1. Ga3InSe2Te2 (#156), -2.4% (0001) biaxial strain: PBE+D3(BJ) lattice constant a 3.896 Å, lattice constant c 16.71 Å, density 5.570 g/cm³, mean distance to the nearest neighbour 2.565 Å, shortest distance from In to its first shell of neighbours 2.605 Å, longest distance from In to its first shell of neighbours 2.632 Å
2. N2TiZr3 (#38): PBE lattice constant a 3.238 Å, lattice constant b 7.658 Å, lattice constant c 7.349 Å, density 6.371 g/cm³, mean distance to the nearest neighbour 2.190 Å
3. In6GaAs7 (R3m): PBE lattice constant a 4.336 Å, lattice constant c 74.34 Å, density 5.282 g/cm³, mean distance to the nearest neighbour 2.637 Å, shortest distance from In to its first shell of neighbours 2.663 Å, longest distance from In to its first shell of neighbours 2.685 Å
4. Br6Cs2CuPb (#225): r2SCAN lattice constant a 11.04 Å, density 5.017 g/cm³, mean distance to the nearest neighbour 2.894 Å
5. D023 ZrAl3 (I4/mmm), at 2 GPa: r2SCAN lattice constant a 3.976 Å, lattice constant c 17.11 Å, density 4.229 g/cm³, mean distance to the nearest neighbour 2.812 Å, shortest distance from Al to its first shell of neighbours 2.811 Å, longest distance from Al to its first shell of neighbours 2.998 Å; vs experiment: ZrAl3 (tetragonal, I4/mmm) at ambient pressure: density 4.1 g/cm³; ZrAl3 (I4/mmm) at ambient pressure: a = 4.014, c = 17.315 Å (powder X-ray diffraction)
6. BCT-zinc oxide, +1% (001) biaxial strain: PBEsol lattice constant a 5.583 Å, lattice constant c 3.215 Å, density 5.394 g/cm³, mean distance to the nearest neighbour 1.947 Å, shortest distance from Zn to its first shell of neighbours 1.947 Å, longest distance from Zn to its first shell of neighbours 2.015 Å; vs experiment: unstrained ZnO (zincite, P63mc): density 5.6 g/cm³
7. InO3Sc (#12), +3% (010) biaxial strain: PBE lattice constant a 12.46 Å, lattice constant b 3.195 Å, lattice constant c 7.109 Å, density 5.070 g/cm³, mean distance to the nearest neighbour 2.103 Å, shortest distance from Sc to its first shell of neighbours 2.051 Å
8. AlC2V (#156), -1% (0001) biaxial strain: PBEsol lattice constant a 3.363 Å, lattice constant c 8.416 Å, density 4.106 g/cm³, mean distance to the nearest neighbour 1.956 Å, shortest distance from V to its first shell of neighbours 1.947 Å, longest distance from V to its first shell of neighbours 2.043 Å
9. Sn3Ge3N8 (P-6): PBE lattice constant a 8.512 Å, lattice constant c 3.278 Å, density 5.538 g/cm³, mean distance to the nearest neighbour 1.914 Å, shortest distance from Sn to its first shell of neighbours 2.019 Å, longest distance from Sn to its first shell of neighbours 2.098 Å
10. CaMgSe8W2 (#82): PBEsol lattice constant a 6.164 Å, lattice constant c 16.44 Å, density 5.656 g/cm³, mean distance to the nearest neighbour 2.415 Å
11. triclinic bismuth niobate: r2SCAN lattice constant a 5.544 Å, lattice constant b 7.652 Å, lattice constant c 7.969 Å, density 7.365 g/cm³, mean distance to the nearest neighbour 1.976 Å; vs experiment: a = 5.538, b = 7.618, c = 7.932 Å (single crystal, single-crystal X-ray diffraction, on the paper's own axes); BiNbO4 (phase not stated): density 7.297 g/cm³ (from XRD lattice parameters)
12. WVS2Se2 (P3m1): PBE+D3(BJ) lattice constant a 3.216 Å, lattice constant c 24.34 Å, density 6.956 g/cm³, mean distance to the nearest neighbour 2.430 Å
13. Al8Se5S3 (Pm), +0.8% biaxial strain in the (001) plane: PBE+D3(BJ) lattice constant a 6.386 Å, lattice constant b 3.690 Å, lattice constant c 16.13 Å, density 3.089 g/cm³, mean distance to the nearest neighbour 2.383 Å, shortest distance from Al to its first shell of neighbours 2.331 Å
14. CaCu5-type LaNi5 (P6/mmm): PBEsol lattice constant a 4.916 Å, lattice constant c 3.921 Å, density 8.748 g/cm³, mean distance to the nearest neighbour 2.490 Å, shortest distance from Ni to its first shell of neighbours 2.420 Å, longest distance from Ni to its first shell of neighbours 2.458 Å; vs experiment: a = 5.017, c = 3.977 Å (CaCu5 type, 298 K), density 8.3 g/cm³ (298 K, as-cast)
15. Hf2KO6Sc (#38), P = 5 GPa: r2SCAN lattice constant a 8.079 Å, lattice constant b 5.608 Å, lattice constant c 5.831 Å, density 6.750 g/cm³, mean distance to the nearest neighbour 2.074 Å, shortest distance from Sc to its first shell of neighbours 1.976 Å
16. Mo3S6Te2V (#6), +1.6% [100] uniaxial strain: r²SCAN+D3(BJ) lattice constant a 6.045 Å, lattice constant b 3.211 Å, lattice constant c 12.59 Å, density 5.445 g/cm³, mean distance to the nearest neighbour 2.439 Å, shortest distance from S to its first shell of neighbours 2.316 Å
17. Fe2Ni9Pt (#123), +1% (001) biaxial strain: PBEsol lattice constant a 3.567 Å, lattice constant c 10.41 Å, density 10.47 g/cm³, mean distance to the nearest neighbour 2.458 Å, shortest distance from Ni to its first shell of neighbours 2.439 Å, longest distance from Ni to its first shell of neighbours 2.560 Å
18. NPSr2Tl2 (#47): r2SCAN lattice constant a 4.543 Å, lattice constant b 4.987 Å, lattice constant c 7.438 Å, density 6.199 g/cm³, mean distance to the nearest neighbour 2.592 Å, shortest distance from Sr to its first shell of neighbours 3.011 Å
19. CaCu2O4Sr (#139), -1% (001) biaxial strain: PBE lattice constant a 5.484 Å, lattice constant c 6.725 Å, density 5.236 g/cm³, mean distance to the nearest neighbour 2.096 Å, shortest distance from O to its first shell of neighbours 1.939 Å, longest distance from O to its first shell of neighbours 1.939 Å
20. Y2ScInN4 (R3m): PBEsol lattice constant a 3.352 Å, lattice constant c 32.23 Å, density 6.252 g/cm³, mean distance to the nearest neighbour 2.334 Å, shortest distance from In to its first shell of neighbours 2.338 Å, longest distance from In to its first shell of neighbours 2.367 Å
21. Ge2STe (Cm): PBEsol lattice constant a 7.132 Å, lattice constant b 3.982 Å, lattice constant c 6.802 Å, density 5.554 g/cm³, mean distance to the nearest neighbour 2.591 Å, β of the conventional cell 109.3 °
22. La3O10Re2 (#12), -2.25% (001) biaxial strain: PBE lattice constant a 7.764 Å, lattice constant b 7.692 Å, lattice constant c 7.405 Å, density 7.811 g/cm³, mean distance to the nearest neighbour 2.033 Å, shortest distance from O to its first shell of neighbours 1.882 Å; vs experiment: La3O10Re2 (C2/m): a = 7.901, b = 7.866, c = 7.115 Å (structure determination, on the paper's own axes)
23. AlBGa2N4 (#6), -1% (001) biaxial strain: PBEsol lattice constant a 4.229 Å, lattice constant b 2.961 Å, lattice constant c 6.055 Å, density 5.109 g/cm³, mean distance to the nearest neighbour 1.741 Å, shortest distance from N to its first shell of neighbours 1.570 Å
24. C3Si2Ta (#156), +1% (0001) biaxial strain: PBEsol lattice constant a 3.189 Å, lattice constant c 8.009 Å, density 6.432 g/cm³, mean distance to the nearest neighbour 1.940 Å, shortest distance from Ta to its first shell of neighbours 2.044 Å, longest distance from Ta to its first shell of neighbours 2.149 Å